DFT results

- rock-salt HgO [Fm-3m]: MACE-MPA-0 (machine-learned potential) cell volume per atom 15 Å3/atom; vs experiment: HgO (Imm2): volume 16.13 Å³/atom (diffraction)
- trigonal TaVN2 [No. 156], ε_[0001] = -3%, uniaxial: DFT (LDA) calculated band gap 0.0 eV